First-principles data

r²SCAN predicts that a neutral Ca vacancy in Cs2CaSe2 (space group C2/c) (30-atom cell) has a calculated largest Eg near the Fermi energy of 2.951 eV and a calculated electronic gap between occupied and empty levels of 0.000 eV.
HSE06 gives a Sr-on-Ba substitution (SrBa) in BaP3 (space group P21/c, No. 14) (1-in-8 replacement) a calculated largest Eg near the Fermi energy of 1.995 eV and a calculated electronic gap between occupied and empty levels of 1.995 eV.
evGW@r2SCAN predicts that Na2Nb2Se3S (space group P3m1) has a calculated largest Eg near the Fermi energy of 0.995 eV and a calculated electronic gap between occupied and empty levels of 0.995 eV.
DD-PBE0 predicts that a Pb-on-In substitution (PbIn) in La3InO6 (space group Cmc21, No. 36) (1-in-4 replacement) (remark: doubtful) has a calculated largest Eg near the Fermi energy of 2.098 eV.
HSE06 gives the neutral O interstitial (O(i)) in NaSeAsS (space group Cc, No. 9) (32-atom supercell) a calculated largest Eg near the Fermi energy of 1.671 eV and a calculated electronic gap between occupied and empty levels of 1.671 eV.
HSEsol predicts that K2H2MnOF5 (space group P21/m, No. 11) (remark: not the ground state) has a calculated largest Eg near the Fermi energy of 3.202 eV, a calculated electronic gap between occupied and empty levels of 3.202 eV and a maximum site-projected spin moment of 3.436 μ_B.
r2SCAN+D3(BJ) gives a neutral Ca self-interstitial (Ca(i)) in Ca6ZrSe8 (space group Fm-3m, No. 225) (30-atom supercell) (remark: doubtful: the moment doesn't fit the electron count, so bands are partly filled on this k-mesh) a calculated largest Eg near the Fermi energy of 1.353 eV and a calculated electronic gap between occupied and empty levels of 0.000 eV.
HSE06 gives a Li-on-Zn substitution (LiZn) (site 1 of 4) in Zn6SeTe5 (space group Pmm2, No. 25) (1-in-12 replacement) a calculated largest Eg near the Fermi energy of 1.895 eV and a calculated electronic gap between occupied and empty levels of 0.000 eV.
HSE06 gives Ge substituting for As (site 6 of 6) in AlBAs2 (space group P1) (1 in 24) a calculated largest Eg near the Fermi energy of 1.082 eV and a calculated electronic gap between occupied and empty levels of 0.000 eV.
vdW-DF-C09 predicts that ordered PbZr0.75Ti0.25O3 (space group Cm, No. 8) has a calculated largest Eg near the Fermi energy of 2.900 eV and a calculated electronic gap between occupied and empty levels of 2.900 eV.
PBE0-1/3 predicts that wurtz-kesterite Ag2ZnSiS4 has a calculated largest Eg near the Fermi energy of 4.307 eV and a calculated electronic gap between occupied and empty levels of 4.307 eV. In experiments on it, the optical gap is 3.28 eV (at an unstated temperature, by diffuse reflectance spectroscopy).
HSE06 gives BeAg2SnS4 (space group I-42m, No. 121) a calculated largest Eg near the Fermi energy of 1.506 eV and a calculated electronic gap between occupied and empty levels of 1.506 eV.